Simulation summary

Crystal & Symmetry & System & Theory & Theoretical electronic band gap [eV] & observed \\
\hline
Hf2TiCN2 & I4mm & +1% biaxial strain in the (001) plane, other dimensions held & PW91 & 0.00 & - \\
SnSiC2 & R3m & - & PBE0@PBE & 2.39 & - \\
wurtzite InP & P6_3mc & - & SCAN & 1.04 & InP (P63mc): band gap = 1.42 eV (nanostructure, 300 K, photoluminescence) \\
K3Cl2I & P-6m2 & - & GW (G₀W₀@LDA) & 5.63 & - \\